Calculated properties

Ti2ZnGa3 (space group Cmmm) | isotropic Eliashberg theory in r2SCAN | T_c obtained from the isotropic Eliashberg equations with the r²SCAN functional 0.0 K
Sc2V2C3 (space group C2/m) | isotropic Eliashberg theory in r2SCAN | T_c obtained from the isotropic Eliashberg equations with the r²SCAN functional 0.2 K
ErCoIn5 (space group P4/mmm) | isotropic Eliashberg theory in r2SCAN | T_c obtained from the isotropic Eliashberg equations with the r²SCAN functional 0.0 K
BaNi2P2 (space group I4/mmm) | isotropic Eliashberg theory in r2SCAN | T_c obtained from the isotropic Eliashberg equations with the r²SCAN functional 3.4 K [lab value: superconducting temperature = 3 K]